{"compound": "monoclinic SrYScTe4", "space_group": "P2/m", "method": "HSE06+D3", "calculated band gap [eV]": 0.82}
{"compound": "TlBiTe2", "space_group": "R-3m", "system": "start: r²SCAN", "method": "GW (G₀W₀@r²SCAN)", "calculated band gap [eV]": 0.88}
{"compound": "monoclinic BaTi5O11", "space_group": "P21/c", "method": "HSE", "calculated band gap [eV]": 4.27}
{"compound": "rhombohedral BiSbTeSe2", "space_group": "R3m", "method": "HSE", "calculated band gap [eV]": 0.39, "observed": "BiSbTeSe2 (alloy, R-3m): band gap = 0.16 eV (300 K, onset of infrared transmittance)"}
{"compound": "monoclinic LiSrB3S6", "space_group": "Cc", "method": "HSE", "calculated band gap [eV]": 3.87}
{"compound": "trigonal Ca7ZnTi8Te8O48", "space_group": "P312", "method": "r²SCANh", "calculated band gap [eV]": 4.00}
{"compound": "orthorhombic MgSn2O3", "space_group": "Pnma", "method": "HSEsol", "calculated band gap [eV]": 1.49}
{"compound": "monoclinic Ca3Ga2O6", "space_group": "Pc", "method": "HSE", "calculated band gap [eV]": 4.89}
{"compound": "inverse spinel Mg2SnO4", "space_group": "Imma", "method": "DD-RSH-CAM with spin-orbit coupling", "calculated band gap [eV]": 6.21}
{"compound": "orthorhombic Li2B", "space_group": "Cmcm", "method": "r²SCAN", "calculated band gap [eV]": 0.00}
{"compound": "triclinic In4Sn3O12", "space_group": "P-1", "method": "HSE", "calculated band gap [eV]": 2.76, "observed": "In4Sn3O12 (alloy, R-3): optical gap = 3.8 eV (film, UV absorption edge)"}
{"compound": "monoclinic Rb4HgSe3", "space_group": "Cc", "method": "HSE", "calculated band gap [eV]": 2.49}